Calculated properties

RuSb32O47 [P1, #1] | r2SCANh | calculated electronic band gap 2.36 eV
Hf2Pb2B [R-3m, #166] | r2SCAN | E_form -0.34 eV/atom
Zn3(IO6)(IO3) [R3, #146], (0001) surface | r2SCAN (remark: may be polar) | surface energy 0.54 J m-2
Ti2BO [Cmcm, #63], compare: mixture | PBEsol against the same mixture relaxed again | energy above the competing phase assemblage at the GGA-PBEsol level 42 meV per atom
Co2NiGe3 [P2_12_12_1, #19] | r2SCAN | density 8.94 g cm⁻³ | energy above the lowest-energy combination of other phases 114 meV per atom | cohesive energy Ec 4.33 eV/atom | density of states at the Fermi energy 0.48 per eV per atom
WOs3 (0001) surface [P6_3/mmc, #194], slab: large | RPBE | N adsorption energy (RPBE) -1.34 eV | O adsorption energy (RPBE) -0.66 eV | RPBE adsorption energy of N relative to that of O -0.68 eV
RbBa7Sc4Nb4O24 [P-43m], element: O, temperature: 1200, vacancies: 2 | PET-MAD, by classical dynamics | log₁₀ of the oxygen self-diffusion coefficient (or its upper limit) from molecular dynamics with a universal machine-learning potential at 1200 K with 2% of O sites vacant -7.51 cm²/s | Arrhenius activation energy of oxygen diffusivity with 2% of oxygen sites unoccupied from MD simulations using a foundation potential 0.69 eV
lanthanum nickel manganite (La2NiMnO6) [P2_1/c, #14] | r2SCAN+U | net magnetic moment μ 0.50 μB/atom [measured: saturation moment per atom = 0.496 μB (double perovskite, ceramic, low temperature)]
scandium sesquisulfide (Sc2S3) [Pnma, #62] | r2SCAN | average volume per atom 18.4 Å^3/atom
LiHg2InS4 [I-4, #82] | G0W0 with spin-orbit coupling | calculated electronic band gap 2.05 eV
Hf3TaC4 [Pm-3m], (100) surface | r2SCAN | hydrogen adsorption energy calculated with the r²SCAN functional -0.23 eV | NH2 adsorption energy (r2SCAN) 0.06 eV | difference in adsorption energy (H minus NH2) at the r2SCAN level -0.29 eV
PbLa2Sb2Te2Se [P4/nmm, #129] | PBEsol | shear elastic modulus 28 GPa | Young's modulus 73 GPa
NiVTcO7 [R-3, #148] | r2SCAN+U+rVV10 | calculated electronic band gap 2.40 eV
CdSiTe3 [P4_2/mnm, #136] | r2SCAN+rVV10 | average volume per atom 34.8 Å^3/atom
fluorite europium difluoride | HSE06 | calculated electronic band gap 2.45 eV
LiCuI2 (102) surface [I-42d, #122] | r2SCAN+rVV10 | ionization potential 5.26 eV
LiZn2AlO4 [Pmn2_1, #31] | r2SCAN+rVV10 | E_form -2.32 eV/atom
NaCl-type scandium monoxide | r2SCAN+rVV10 | E_form -3.19 eV/atom
Zr4WC5 [C2/m, #12] | r2SCAN | shear elastic modulus 191 GPa | Young's modulus 460 GPa
BiSb3Te6 [R3m, #160] | HSE06 | calculated electronic band gap 0.55 eV [measured: BiSb3Te6 (alloy, R-3m): band gap = 0.17 eV (FTIR absorption edge)]
ErRh3Ge2 (011) surface [Imma, #74] | r2SCAN | E_vac − EF 3.43 eV
LaPd5CuSn [P4/mmm, #123] | r2SCAN | density 10.39 g cm⁻³ | energy above the lowest-energy combination of other phases 45 meV per atom | cohesive energy Ec 4.53 eV/atom | density of states at the Fermi energy 0.24 per eV per atom
Ca8W7TeO32 [P-4] | r2SCAN | calculated electronic band gap 3.91 eV
MnCoAs2 [P-3m1] | r2SCAN | largest atomic magnetic moment 3.74 μB | Js 0.81 T | magnitude of the spin polarisation P at the Fermi energy 51 % | ferromagnetic stabilization energy relative to the lowest competing magnetic order 52 meV per magnetic atom
Lu2Hf2ZrC2N3 [I4/mmm, #139] | r2SCAN | net magnetic moment μ 0.00 μB/atom
AgMoO2(AsO4) [Pna2_1, #33], (010) surface | HSE06, as a correction to r2SCAN+rVV10 | ionisation energy calculated with HSE06 8.60 eV
NbAsO4 [Pnma] | r2SCAN+D4 | bulk modulus 61 GPa
ilmenite sodium antimonate [R-3, #148] | HSE06 | calculated lowest direct bandgap 4.93 eV | calculated electronic band gap Eg with SOC included 4.75 eV [measured: band gap = 3.6 eV (ilmenite)]
MgInF3 [Pm-3m] | r2SCAN+rVV10 | average volume per atom 13.2 Å^3/atom
ErNb4Se8 [P6_3/mmc, #194] | r2SCAN+rVV10 | density 6.69 g cm⁻³ | energy above the lowest-energy combination of other phases 10 meV per atom | density of states at the Fermi energy 0.07 per eV per atom
MnAl2Si [P4/nmm, #129] | r2SCAN | density 4.37 g cm⁻³ | energy above the lowest-energy combination of other phases 186 meV per atom | cohesive energy Ec 3.83 eV/atom | density of states at the Fermi energy 0.45 per eV per atom
Ni2IrPt2 [P6_3/mmc, #194] | r2SCAN (remark: the magnetic order is undecided) | net magnetic moment μ 0.00 μB/atom